Y3C in P-3m1 was studied in rev-vdW-DF2, where its mass density equals 4.64 g cm⁻³, its ΔE vs. competing phases equals 32 meV atom⁻¹ and its DOS at the Fermi level equals 1.09 per eV per atom.
The (012) surface of HfZrO in P2₁/c was studied in DFT (r2SCAN), where its specific surface energy equals 2.1 J/m^2.
Within DFT (r2SCAN), LaPdCd in P-62m is found to have an E_form of -0.7 eV/atom.
Within DFT (r2SCAN), a neutral Mn vacancy in NbMnGe in P-62m is found to have a change in total supercell magnetisation on introducing a vacancy of 2.43 μ_B.
Within DFT (r2SCAN), B2 RuSi (non-spin-polarized) is found to have a calculated bandgap of 0.0 eV. When RuSi (P213) is measured, the band gap is 0.26 eV (electrical transport).
The (100) surface of Zr₂CoP in P2₁/m was studied in DFT (r2SCAN), where its specific surface energy equals 1.8 J/m^2.
Within DFT (r2SCAN), PtGe₂Si₂₁O₄₈ in C2 is found to have a mass density of 3.00 g cm⁻³, a ΔE vs. competing phases of 66 meV atom⁻¹ and an E_coh per atom of 6.20 eV/atom.
Within DFT (r2SCAN), the (11-20) surface of BaInBi in P3m1 (remark: on (11−20), next to Ba and In) is found to have a DFT-r2SCAN reaction barrier for CO₂ dissociation from the adsorbed molecular precursor of 1.14 eV, a r²SCAN barrier height Eb for dissociative chemisorption of gaseous CO₂ of 0.36 eV and a r²SCAN transition state energy for dissociative chemisorption of CO₂ of 0.36 eV.
CuMn2O6 in P-31m was studied in r2SCAN+U+rVV10, where its net magnetic moment μ equals 0.3 Bohr magnetons per atom.
Within DFT (r2SCAN), the (110) surface of ZrSi₂O₆ in C2/c (remark: about 1.4 eV more on a face of like energy) is found to have an EA (semi-local DFT) of 1.84 eV and a semilocal ionization energy of 7.43 eV.
Within DFT (r2SCAN), Li₂ZnSnS₄ in I-4 is found to have a shear modulus of 20 GPa and an elastic modulus of 53 GPa.
Within DFT (r2SCAN), Sb8Te9 in R-3m is found to have an incompressibility of 23 GPa.
Ti2CuSb3 in P-4m2 was studied in DFT (r2SCAN), where its volume per atom equals 20 A^3/atom. Experiment gives it a volume of 22.18 Å³/atom (diffraction).
Within the study of adsorption in the RPA (on RPBE's orbitals and structures), the (001) surface of CaCo₂Si₃ in I4/mmm (sites: 2) is found to have a RPA site-preference energy of CO (top minus best other site) of 0.10 eV.
The (201) surface of Sc₄Te₄Se in C2/m was studied in DFT (r2SCAN), where its specific surface energy equals 0.4 J/m^2.
Within r2SCAN+rVV10, the (211) surface of Zr₂Pd in I4/mcm is found to have a specific surface energy of 1.9 J/m^2.
Within optB86b-vdW, Bi₂SnSe₄ in R-3m is found to have a mass density of 7.11 g cm⁻³ and a ΔE vs. competing phases of -1 meV atom⁻¹.
Within r2SCAN, against HSE06's band edges, interstitial Cu (Cuᵢ) in AgZn₃InS₅ in P1 is found to have a donor CTL below the CB minimum of 0.10 eV, an acceptor level above the VBM of 2.30 eV and a min(ET − EV, EC − ET) for the deepest defect level of 0.10 eV.
The (130) surface of Hf₃Cu₂Ge₃ in Cmcm was studied in RPBE (remark: on (130), next to Ge and Hf), where its RPBE energy of N₂ fragments coadsorbed on neighboring sites equals -1.18 eV.
Within the study of a defect (r2SCAN+rVV10, against HSE06's band edges), Ba on In's site in InGa2As3 in Cc is found to have a defect formation enthalpy at mid-gap EF under the growth conditions most favourable to the defect of 3.04 eV and a defect formation energy E_f (most stable site, EF at mid-gap, growth conditions favoring the defect) of 3.04 eV.
wolframite-type MgWO4 in P2/c (ion: O, by: vacancy, directions: 3) was studied in a search for hops corrected in HSE06 (with a learned potential, which alone relaxed some or all structures) (remark: here with no correction for the supercell's size), where its O vacancy migration barrier for 3D diffusion (HSE06) equals 2.85 eV.
Ba3Ga2O6 in I4/mmm was studied in HISS, where its band gap calculated with HISS equals 3.20 eV and its offset of the lowest direct gap above the band gap calculated with HISS equals 0.49 eV.
Y₅Sb₃ in P6₃/mcm was studied in r2SCAN+rVV10, where its mass density equals 6.15 g cm⁻³, its ΔE vs. competing phases equals -25 meV atom⁻¹, its E_coh per atom equals 4.88 eV/atom and its DOS at the Fermi level equals 0.61 per eV per atom.
SiAsS in P-1 was studied in hybrid DFT (HSE06), where its calculated min. direct gap equals 2.49 eV and its calculated Eg^SOC equals 2.04 eV.